Formula; Symmetry; Case; Theory; Remark; Result; expt.
kagome LuMn6Sn6; -; +1% isotropic strain within the (0001) plane; MACE-MPA-0 (machine-learned potential); -; "elastic strain energy 1.734 meV atom⁻¹; mean biaxial stress (tension positive) 1.485 GPa"; -
Mg2SnSiO6; R3, #146; under uniaxial strain of +3.6% in the [0001] direction; GGA-PBE; -; static k value 12; -
AlBNP; P-6m2, #187; under uniaxial strain of -2% in the [11-20] direction; PBE+D3(BJ); doubtful: the gap is so narrow that the bands may be crossed or inverted; computed min. direct gap 0.457 eV; -
anatase HfO2; I41/amd, #141; -; DFT-LDA; doubtful: it includes the strain energy of another functional's geometry; E_f -3.8 eV/atom; HfO2 (phase not stated): formation enthalpy -1120 kJ/mol (298 K)
In2PSb; P-4m2; -; MACE-MPA-0 (machine-learned potential); -; "C44 26.67 GPa; Poisson's ratio (Hill) 0.329; empirically estimated Vickers hardness 2.876 GPa; speed of sound (longitudinal, polycrystalline) 3.828 km s⁻¹; polycrystalline transverse sound velocity 1.935 km s⁻¹; θ_D^el 205.1 K"; -
stannite Cu2MnSnSe4; -; under +1.8% shear between [001] and [100]; GGA-PBE; -; magnetic moment 0.6 μB per atom; -
NbSi7C4Ge4; P3m1, #156; -; GGA-PBE; -; near-Fermi-level density of states (DOS, window half-width ≈ 0.4 eV) 0.319 states/eV per atom; -
hcp Cu; -; +0.75% isotropic strain within the (10-10) plane; DFT-LDA; -; volume 11 Å3/atom; unstrained Cu (Fm-3m): volume 11.50 Å³/atom (diffraction)
BaCaGa2Bi2; P2/m, #10; under uniaxial strain of -1.2% in the [100] direction; GGA-PBEsol; -; "length of lattice vector a 4.490 Å; b 4.460 Å; unit-cell parameter c 9.025 Å; calculated density 6.756 g/cm3; average nearest-neighbor distance ⟨d_NN⟩ 2.880 Å; d_min(Ba–first shell) 3.648 Å"; -
orthorhombic Ag2Se; -; +1.5% isotropic strain within the (001) plane; DFT-LDA; doubtful: it relaxed to a cell whose proportions differ from the given one's by over 8%; "elastic strain energy 2.507 meV atom⁻¹; mean biaxial stress (tension positive) 1.454 GPa"; -
Ba3WO6; R-3, #148; -; GGA-PBEsol; -; volume 18 Å3/atom; -
CdTiO2Te; P4/mmm, #123; -; GGA-PBEsol; -; volume 17 Å3/atom; -
MgGeN2; R3m, #160; +2% isotropic strain within the (0001) plane; PET-OMAD-S (machine-learned potential); -; volume 12 Å3/atom; -
Nb3Ru2Al7; Fmmm, #69; -1% isotropic strain within the (100) plane; r²SCAN; -; "length of lattice vector a 5.507 Å; b 8.111 Å; unit-cell parameter c 16.37 Å; calculated density 6.084 g/cm3; average nearest-neighbor distance ⟨d_NN⟩ 2.702 Å; d_min(Al–first shell) 2.708 Å"; -
cubic BaZrO3; -; under uniaxial strain of +2.4% in the [111] direction; PBE0@PBE; -; computed band-gap energy 5.6 eV; unstrained BaZrO3 (cubic perovskite, Pm-3m): band gap 5.3 eV
WMoSe4; -; 2D form, uniaxial strain ε_xx = +1.5%, x ∥ shortest lattice vector; SevenNet-l3i5 (machine-learned potential); -; "elastic strain energy 1.499 meV atom⁻¹; 2D uniaxial stress σ (positive in tension) 0.990 N/m"; -
LiGaHf2O6; P4/mmm; -; r²SCAN; -; near-Fermi-level density of states (DOS, window half-width ≈ 0.2 eV) 0.476 states/eV per atom; -
VAl2; P6/mmm, #191; -; revPBE; -; volume 15 Å3/atom; -
SiH; P-3m1, #164; -1% isotropic strain within the (0001) plane; DFT-LDA; -; m_e* 0.29 m0; -
W2MoO9; Cmmm; +1% biaxial strain in the (010) plane; HSE06@PBE; -; computed min. direct gap 2.531 eV; -
NbFeCoSi; F-43m, #216; -; GGA-PBE; -; computed band-gap energy 0.0 eV; -
Cd4SeTe3; Cm, #8; -2.4% isotropic strain within the (100) plane; PET-OMat-S (machine-learned potential); -; volume 34 Å3/atom; -
ScIn2AlO6; R3; -; RPBE; doubtful; reciprocal of the direction-averaged inverse hole effective mass 2.625 m0; -
In3Na5O4; Cmmm, #65; -; r²SCAN; -; near-Fermi-level density of states (DOS, window half-width ≈ 0.4 eV) 0.259 states/eV per atom; -